Simulation summary

formula, space group, case, functional, result, measured
MgScGa2, P4/mmm, -, HISS, elastic constant C33 164.6 GPa; elastic constant C44 65.27 GPa; Hill-averaged Poisson ratio 0.169; longitudinal wave speed cL in a polycrystal 5.757 km/s; S-wave velocity of the polycrystalline material 3.632 km/s; elastic-constant Debye temperature TD 454.7 K, -
Ba2ZnCuP2, P-6m2, -, PET-OMat-S (machine-learned potential), lowest optical-branch frequency at the BZ center (negative for an imaginary mode) 55.00 1/cm, -
SrAg6F8, R-3, +1.5% [1-100] uniaxial strain, RS-DDH, calculated electronic band gap 3.29 eV, -
CdInPSe, R3m, -, DFT (r2SCAN), reciprocal of the direction-averaged inverse hole effective mass 0.179 m_0; Voigt–Reuss–Hill shear modulus 24.30 GPa; VRH Young's modulus 64.17 GPa; elastic constant C11 97.94 GPa; elastic constant C12 41.86 GPa, -
delta-Al3Ni2, -, -, AM05, V/N 13.5 A^3/atom, -
TlCl2Br, Cm, -, DFT-LDA, CBM effective mass 0.45 m_0, -
CaZnPtGe2, I-4m2, -, BLYP, electronic density of states near the Fermi level (within about 0.2 eV) 0.357 states/eV per atom, -
tetragonal CsO2, -, -, hybrid DFT (HSE06), V/N 23.6 A^3/atom, volume = 24.55 Å³/atom (diffraction)